compound & symmetry & case & functional & remark & volume [Å³ per atom] & experiment \\
\hline
trigonal ZrTi3Hf2N6 & P-3m1 & - & BEEF-vdW & - & 10.8 & - \\
trigonal Ag2SrSe2 & P-3m1 & - & SevenNet-0 (machine-learned potential) & - & 25.3 & - \\
monoclinic SnTi2ZrS8 & P2/m & biaxially strained by +0.75% in the (001) plane & GFN1-xTB (tight binding) & doubtful: it relaxed to a cell whose proportions differ from the given one's by over 8% & 18.2 & - \\
rhombohedral La2OCl & R-3m & - & DFT (r2SCAN) & - & 21.1 & - \\
cubic ZrNiF6 & Fm-3m & biaxially strained by -1.5% in the (001) plane & PBE0-1/3 & - & 15.6 & - \\
tetragonal In2AlMg & I-4m2 & - & hybrid DFT (HSE06) & - & 22.4 & - \\
IrAgSn4 & P4/mmm & - & PET-OMat-S (machine-learned potential) & - & 24.1 & - \\
MgPt6Ag & Fm-3m & - & rSCAN & - & 15.5 & - \\
rhombohedral BiKSe2 & R3m & at a pressure of 3 GPa & MACE-MPA-0 (machine-learned potential) & - & 29.3 & BiKSe2 (R-3m) at ambient pressure: volume 30.22 Å³/atom (298 K, diffraction) \\
tetragonal MgHg2BeTe4 & I-4 & - & DFT-PBEsol & - & 30.5 & - \\
triclinic CdAgLiSiSe3Te & P1 & - & optB88-vdW & - & 26.9 & - \\
monoclinic Se2O & C2 & - & MACE-MPA-0+D3(BJ) (machine-learned potential) & - & 24.1 & - \\
BaPdCdGa & R3m & - & DFT-PBEsol & - & 25.5 & - \\
tetragonal IrBa2O4 & I4/mmm & - & HSE12+SOC & - & 15.2 & - \\
Sn2Ge5C & Cmm2 & - & GFN1-xTB (tight binding) & - & 22.2 & - \\
trigonal Ga3InN3As & P3m1 & - & hybrid DFT (HSE06) & - & 14.9 & - \\
Na2LiTaS4 & P-42m & -1% uniaxial strain along [100] & hybrid DFT (HSE06) & - & 36.1 & - \\
tetragonal AlPd2Nb & P4/mmm & at a pressure of 6 GPa & DFT-PBEsol & - & 14.4 & - \\
tetragonal Zn2CoZr3 & P4/mmm & - & DFT (r2SCAN) & not the ground state; doubtful & 17.5 & - \\
Ga3AlAsSb3 & Pmm2 & +1.2% biaxial strain in the (100) plane & hybrid DFT (HSE06) & - & 27.9 & - \\
tetragonal ScY3Mg2 & P4/mmm & - & PET-OMAD-S (machine-learned potential) & - & 26.9 & - \\
hexagonal TiSe & P6_3/mmc & uniaxially strained by -0.5% along [0001] & DFT (LDA) & - & 16.5 & unstrained TiSe (P63/mmc): volume 17.06 Å³/atom (diffraction) \\
tetragonal B2NP & I-42d & - & GFN1-xTB (tight binding) & - & 8.7 & - \\
trigonal ordered CdSe0.75Te0.25 & P3m1 & - & Stillinger-Weber (force field) & - & 29.2 & - \\